DFT results

## cubic SrO2 in Pa-3, cubic
DFT (r2SCAN) results
volume: 16.0 Å³/atom
measured: SrO2 (I4/mmm): volume = 13.76 Å³/atom (diffraction)

## orthorhombic ZnHg2MgTe4 in Pmm2, orthorhombic
hybrid DFT (HSE06) results
computed band gap: 1.13 eV